DFT results

* BN (boron nitride) (F-43m, no. 216): PBE0@PBE theoretical lowest direct bandgap 11.28 eV [measured: BN (hexagonal (layered), P63/mmc): smallest direct gap = 6.42 eV (film, 300 K, photocurrent excitation spectroscopy)]
* Ge5SSe2Te2 (Cm, no. 8), (010)-oriented surface, 8.0 Å thick film: HSE06 theoretical lowest direct bandgap 1.110 eV